BEEF-vdW run on Sc₂SbTe (1 1 0) [P4/mmm, No. 123], 8.7 Å film (remark: doubtful: it includes the strain energy of another functional's geometry) finished: surface energy γ = 0.5 J/m²
r²SCAN+rVV10 run on Hf₄Co₇Ge₆ [Im-3m, No. 229], W at the Co position (W_Co) (6-fold site), 1 in 14 finished: substitution energy = 0.6 eV
PET-MAD-S 1.6 (machine-learned potential) run on CaScCu₂Ga₂ [P-3m1, No. 164], neutral Ca vacancy (V_Ca), 36-atom cell, from the pure elements finished: formation energy = 3.2 eV
DFT-PBEsol run on Sc2MnRh3 [Cmmm], (010) surface, 13.1 Å film finished: DOS within ~0.2 eV of EF = 0.578 states/eV per atom, spin polarization near the Fermi level = 12.14 %, highest spin magnetic moment among all atomic sites = 3.574 μ_B
DFT-HSE06 run on BaHg₂ [Imma, No. 74], neutral Hg vacancy (V_Hg), 24-atom cell, Ba-rich (remark: doubtful: it includes the strain energy of another functional's geometry) finished: formation energy = 0.2 eV
rMS-RPBEl run on Sr₂ScIr₄Ge₃ [P-4m2, No. 115], neutral Ir interstitial (Irᵢ), 30-atom cell finished: DOS within ~0.4 eV of EF = 0.426 states/eV per atom
DFT-PBEsol run on NiCu (0 0 1) [I4₁/amd, No. 141], 12.2 Å film finished: surface energy γ = 2.3 J/m²
PET-OMAD-S (machine-learned potential) run on GaAl₂N₂P (11-20) [P3m1, No. 156], 6.7 Å film finished: surface energy γ = 0.9 J/m²
DFT-HSE06 run on Cs₂MnF₂Cl₄ (1 0 0) [I4/mmm, No. 139], 6.9 Å film finished: average nearest-neighbor distance = 2.311 Å, height difference between the highest and lowest nuclei in the film = 6.151 Å, shortest interatomic distance = 1.794 Å
DFT-HSE06 run on WTi2O6 [C222], Nb substituting for W, 1 in 4 finished: DOS within ~0.4 eV of EF = 0.145 states/eV per atom, spin polarization near the Fermi level = 87.03 %, M_tot per cell = 7 μ_B, highest spin magnetic moment among all atomic sites = 0.649 μ_B
DFT-PBEsol run on manganese aluminum [P4/mmm, No. 123], Ga at the Al position (Ga_Al), 5% Ga finished: DOS within ~0.4 eV of EF = 0.592 states/eV per atom, spin polarization near the Fermi level = -38.63 %, M_tot per cell = 44.99 μ_B, highest spin magnetic moment among all atomic sites = 2.310 μ_B
DFT-r2SCAN run on V4Pd4AgAu3 [C2] (remark: doubtful: it includes the strain energy of another functional's geometry) finished: formation energy = -0.1 eV atom⁻¹
DFT-HSE06 run on Ti₅NbCN₅ [P3m1, No. 156], neutral antisite C on the N sublattice (C_N) (site 5 of 5), 48-atom cell, from the pure elements (remark: doubtful: it includes the strain energy of another functional's geometry) finished: formation energy = 1.2 eV
BLYP run on orthorhombic ruthenium diboride finished: DOS within ~0.2 eV of EF = 0.213 states/eV per atom
MACE-MPA-0 (machine-learned potential) run on Ga₁₂Te₅SeS₄ [P2/m, No. 10] finished: maximum phonon frequency at Γ (simulation cell) = 160.2 1/cm, mixing enthalpy with respect to R-3m Ga₆Se₃S₂ and R-3m Ga₆Te₃S₂ = 2.018 meV atom⁻¹
DFT-HSE06 run on NbW₃Mo₂ (1 0 1) [P4/mmm, No. 123], 12.0 Å film finished: calculated electronic band gap = 0.0 eV
DFT-r2SCAN run on NaAcTe₂ [R-3m, No. 166], neutral Na vacancy (V_Na), 28-atom cell, from the pure elements (remark: doubtful) finished: formation energy = 3.2 eV
SG4 run on Mo4Al3 [I4/mmm], Mn substituting for Mo (next to 6 Al and 8 Mo), 1 in 20 finished: DOS within ~0.4 eV of EF = 0.550 states/eV per atom
PET-MAD-S 1.6 (machine-learned potential) run on Sr2Zn2HgAl [P-6m2] finished: VRH shear modulus G = 17.01 GPa, Young's modulus (Voigt–Reuss–Hill average) = 43.91 GPa, elastic stiffness c11 = 74.45 GPa, elastic stiffness c12 = 31.49 GPa, elastic stiffness c13 = 28.54 GPa, elastic stiffness c33 = 30.61 GPa
DFT-HSE06 run on CdHg₃Te₄ [Amm2, No. 38] (remark: doubtful: it includes the strain energy of another functional's geometry) finished: mixing enthalpy with respect to P42/mnm CdTe and P42/mnm HgTe = 1.933 meV atom⁻¹
PET-OMat-S (machine-learned potential) run on Zr₆Fe₇ [R-3m, No. 166] finished: formation energy = -0.2 eV atom⁻¹
PBEsol+DMFT run on MnFeSi [P-62m], (10-10) surface, 10.9 Å film finished: maximum dynamically screened moment of a d shell in the paramagnetic state = 3.353 μ_B, largest unscreened (instantaneous) d-shell local moment = 3.537 μ_B
SCAN+rVV10 run on Zr₄GaAl [P4/mcc, No. 124], neutral Ga vacancy (V_Ga), 24-atom cell, from the pure elements (remark: doubtful: it includes the strain energy of another functional's geometry) finished: formation energy = 3.0 eV
r²SCAN+rVV10+SOC run on La₄AsTe₃ [I4/mmm, No. 139] finished: formation energy = -1.8 eV atom⁻¹
r²SCAN+rVV10 run on Ca₄YSe₅ [I4/m, No. 87] finished: atomic volume = 25 Å³ per atom
r²SCAN+SOC run on ZrPtGa [P-62c, No. 190], Sc at the Zr position (Sc_Zr), 1 in 12 (remark: doubtful: it includes the strain energy of another functional's geometry) finished: substitution energy = -0.2 eV
DFT-r2SCAN run on MgCd₅Se₂Te₄ [P3m1, No. 156], neutral Se vacancy (V_Se) (site 2 of 2), 36-atom cell finished: average outward relaxation of the first-neighbor shell around the defect = -0.262 Å, largest displacement of a host atom = 0.807 Å
DFT-r2SCAN run on Sr₂GaSbP (0 1 0) [P2₁/m, No. 11], 6.6 Å film finished: calculated electronic band gap = 0.0 eV
DFT-PBEsol run on Fe₇Co₅PdNi [P4mm, No. 99] finished: a-axis lattice constant = 2.729 Å, unit-cell edge length c = 21.27 Å
DFT-HSE06 run on Hf₂AlSi₂ [Immm, No. 71] finished: DOS within ~0.2 eV of EF = 0.328 states/eV per atom
DFT-HSE06 run on YPd₂Sn (1 1 0) [Fm-3m, No. 225], 7.1 Å film finished: calculated electronic band gap = 0.0 eV; vs experimental value: bulk YPd2Sn (Fm-3m): band gap 0 eV (a metal, no gap)
mBEEF run on Ca₂AgTeO₆ [P1, No. 1], neutral antisite Te on the Ca sublattice (Te_Ca) (site 1 of 2), 30-atom cell finished: DOS within ~0.4 eV of EF = 0.232 states/eV per atom